Simulation summary

gallium aluminum nitride (Ga2AlN3) (space group P6_3mc) by AM05 -> theoretical E_gap 2.37 eV; vs measured: Ga2AlN3 (alloy, P63mc): band gap 4.09 eV (film, photoluminescence peak)